Computed values

PbLi (Fdd2) by PBE+D3(BJ) → V/N 23 Å³/atom; vs observed: PbLi (R-3m): volume = 22.21 Å³/atom (diffraction)